Simulation summary

Q: What does r2SCAN with spin-orbit coupling, by independent particles and with the shift to HSE06's gap, at 589 nm give for BiVO4 (Pbcn) (gap: HSE06, wavelength: 589, thickness: 500)?
A: The refractive index n at 589 nm with SOC (below the direct band gap) is 2.53 and the birefringence at 589 nm (if below the direct band gap, with SOC) is 0.081.

Task: estimate the r²SCAN result for Cu₁₆Fe₈RhSi₇Se₃₂ (#5).
Answer: E_form -0.35 eV/atom

Task: estimate the r2SCAN+rVV10 result for a SrSm₂Se₄(2 1 1) slab (#122).
Answer: surface energy σ 0.83 J/m^2

Q: What does r²SCAN give for Mg₂CdS₃ (#36)?
A: The D_calc is 3.03 g/cm^3, the ΔE vs. competing phases is 15 meV per atom and the cohesive energy (E_coh) is 3.60 eV/atom.

Q: What does r²SCAN give for an orthorhombic magnesium tin nitride(2 1 0) slab (remark: may be polar)?
A: The surface energy σ is 1.88 J/m^2.

Task: estimate the r²SCAN result for Nb6OsPd (I4/mmm).
Answer: G 75 GPa and Young's modulus 200 GPa

Task: estimate the r²SCAN result for a calcium titanium trioxide(112̄0) slab (#148).
Answer: surface energy σ 0.97 J/m^2

Q: What does r2SCAN+rVV10 give for the (0001) surface of Sr3Bi2Te2S4 (R-3m)?
A: The surface energy σ is 0.15 J/m^2.

Q: What does r²SCAN give for Sc₃Ge₇ (#65)?
A: The volume per atom is 18.1 A^3/atom.

Q: What does r2SCAN+rVV10 give for Ba₃In₄Bi₄ (#71)?
A: The net spin moment is 0.00 μ_B/atom.

Task: estimate the r2SCAN+rVV10 result for a K₂HfSe₃(1 1 0) slab (#36).
Answer: surface energy σ 0.34 J/m^2

Task: estimate the r²SCAN result for WRh₄Zn₃ (#123).
Answer: G 77 GPa and Young's modulus 206 GPa

Q: What does a hybrid's calculation of manganese's light (HSE06 ΔSCF on r2SCAN+U's structure, scaled to measurement) give for PbMgI₄ (#10)?
A: The emission energy E_em of Mn²⁺ is 1.86 eV.

Task: estimate the r2SCANh result for SrAg₈Cd₃Zn₁₂Ga₈S₃₂ (#1).
Answer: theoretical electronic band gap 2.69 eV

Q: What does r²SCAN give for a Hf₆Co₂₃(1 1 0) slab (#225)?
A: The NH₃ adsorption energy ΔE_ads in the molecular state from r2SCAN is -1.42 eV.

Task: estimate the r2SCAN+rVV10 result for an Y₂ReAl₃(112̄0) slab (#166).
Answer: electron work function 3.95 eV